DFT results

formula, space group, system, method, remark, result, experiment
GeSi8C, No. 44, -, PET-OMAD-S (machine-learned potential), -, G_Hill 57.00 GPa; aggregate Young's modulus Y (VRH) 143.5 GPa; ν_VRH 0.258; empirical-model Hv 8.607 GPa; polycrystalline longitudinal sound velocity 7.820 km s⁻¹; v_t (polycrystal) 4.464 km s⁻¹, -
TlInN2, No. 156, -, PBE0, -, calculated bandgap energy 0.82 eV, -
ZrMoN2, No. 164, +1% biaxial strain in the (11-20) plane, DFT (LDA), -, DOS within ~0.2 eV of E_F 0.310 states/eV per atom; strain energy E_s 4.344 meV atom⁻¹; average of the two in-plane principal stresses (tension taken as positive) 6.520 GPa, -
AlN, F-43m, +2% uniaxial strain along [001], DFT (r2SCAN), -, cell volume per atom 10.5 Å3/atom, unstrained AlN (P63mc): volume 10.43 Å³/atom (diffraction)
HfVN2, P4/mmm, -, DFT-PBE, doubtful; without LO-TO splitting, highest phonon wavenumber at q = 0 (without LO–TO splitting) 543 cm-1, -
IrPd3Si4, No. 99, -, SevenNet-l3i5 (machine-learned potential), without LO-TO splitting, highest phonon wavenumber at q = 0 (without LO–TO splitting) 384 cm-1, -
CdSnI4, -, 2D sheet, hybrid DFT (HSE06), -, ionization energy 6.32 eV, -
cubic perovskite CsCaF3, No. 221, -, DFT-PBE, -, cell volume per atom 19.1 Å3/atom, -
Se, No. 152, -2% biaxial strain in the (0001) plane, PBE+D3(BJ), -, lattice parameter a 3.978 Å; unit-cell parameter c 5.195 Å; mass density 5.525 g/cc; nearest-neighbor distance averaged over all atoms 2.455 Å; shortest Se nearest-neighbour distance 2.455 Å; maximum first-shell bond length around selenium 2.455 Å, "unstrained Se (P3121): a = 4.36, c = 4.95 Å (298 K, crystalline); unstrained Se (hexagonal-rhombohedral, gray, P3121): density 4.8 g/cm³"
wurtzite CdSe, -, -, hybrid DFT (HSE06), -, calculated E_g^dir 1.309 eV, band gap 1.8 eV (295 K)
ordered Rb0.75Cs0.25Cl0.75I0.25, No. 221, +2% uniaxial strain along [110], DFT-PBE, -, reciprocal of the direction-averaged inverse hole effective mass 1.496 m₀; strain energy E_s 0.628 meV atom⁻¹; uniaxial stress (tension positive) 0.257 GPa, -
Cs2PdBr3Cl, No. 38, -, DFT-PBEsol, -, cell volume per atom 39.4 Å3/atom, -